formula & space group & case & observed & theory & remark & result \\
\hline
ScAgZrSe₄ & #74 & neutral Zr monovacancy, 28 atoms/cell & - & HSE & - & computed width of the largest electronic gap close to EF 0.812 eV; computed energy gap between occupied and unoccupied states 0.000 eV \\
Zr₂TiVS₈ & #164 & Cl replacing S (site 1 of 4), site fraction 1/24 & - & HSE06+D3(BJ) & doubtful: the cells may differ in a second way, such as a distortion that only some of them made, so their differences needn't come from the stated change & computed width of the largest electronic gap close to EF 0.532 eV; maximum local spin moment 1.204 μB \\
Cu₂CdSiS₂Se₂ & #5 & Hg replacing Cd, site fraction 1/4 & - & SG4 & - & computed width of the largest electronic gap close to EF 0.450 eV; computed energy gap between occupied and unoccupied states 0.450 eV \\
Sn₂Ge₂STe₃ & #6 & neutral Te monovacancy (next to 1 Ge and 2 Sn), 32 atoms/cell & - & HSE & - & computed width of the largest electronic gap close to EF 0.949 eV; computed energy gap between occupied and unoccupied states 0.949 eV \\
MgCu2SiS4 & Pmn21 & - & band gap 3.2 eV (orthorhombic) & DD-r2SCANH & - & computed width of the largest electronic gap close to EF 3.443 eV; computed energy gap between occupied and unoccupied states 3.443 eV \\
Cd₃Zn₅S₅Se₃ & #6 & Hg replacing Zn (site 3 of 5), site fraction 1/10 & - & PBE0-1/3 & - & computed width of the largest electronic gap close to EF 3.225 eV; computed energy gap between occupied and unoccupied states 3.225 eV \\
LaMnF₅ & #15 & Fe replacing Mn, site fraction 1/4 & - & HSE & not the ground state & computed width of the largest electronic gap close to EF 4.184 eV; computed energy gap between occupied and unoccupied states 4.184 eV; total spin moment per cell 19 μB; maximum local spin moment 4.422 μB \\
Pb₃S₂Se & #123 & - & - & HSE & - & computed width of the largest electronic gap close to EF 0.814 eV; computed energy gap between occupied and unoccupied states 0.814 eV \\
AgZnPS4 & I-4 & - & AgZnPS4 (phase not stated): band gap 2.76 eV & HSE & - & computed width of the largest electronic gap close to EF 3.635 eV; computed energy gap between occupied and unoccupied states 3.635 eV \\
Mg₃Cd₂Zn₃O₈ & #8 & neutral Mg monovacancy (site 1 of 3), 32 atoms/cell & - & RS-DDH & - & computed width of the largest electronic gap close to EF 1.140 eV; computed energy gap between occupied and unoccupied states 0.626 eV; total spin moment per cell 2 μB; maximum local spin moment 0.486 μB \\
β-aluminum titanate & #63 & Cr replacing Al, Cr doping level: 25% & - & GGA-PBEsol & doubtful & computed width of the largest electronic gap close to EF 1.244 eV \\
monazite-type BiPO4 & P21/c & As substituting for P, 1 in 4 & undoped BiPO4 (P21/c): band gap 3.92 eV (powder, diffuse reflectance) & vdW-DF3-opt1 & - & computed width of the largest electronic gap close to EF 3.432 eV; computed energy gap between occupied and unoccupied states 3.432 eV \\
Ca₅MnSe₆ & #12 & neutral Mn interstitial, 36 atoms/cell & - & HSE & - & computed width of the largest electronic gap close to EF 1.700 eV; computed energy gap between occupied and unoccupied states 0.000 eV; total spin moment per cell 18 μB; maximum local spin moment 4.658 μB \\
Cd3Zn3S2Se4 & P3m1 & neutral Se-on-S antisite (next to 4 Cd), 48-atom cell & - & DFT-LDA & - & computed width of the largest electronic gap close to EF 0.507 eV; computed energy gap between occupied and unoccupied states 0.507 eV \\
ordered Sn₀.₅Si₀.₅O₂ & #65 & Ge replacing Si, site fraction 1/4 & - & DD-r2SCANH & - & computed width of the largest electronic gap close to EF 5.233 eV; computed energy gap between occupied and unoccupied states 5.233 eV \\
TlHgInCl₆ & #149 & neutral H in an interstitial position, 27 atoms/cell & - & HSE & - & computed width of the largest electronic gap close to EF 1.744 eV; computed energy gap between occupied and unoccupied states 1.242 eV; total spin moment per cell 1 μB; maximum local spin moment 0.445 μB \\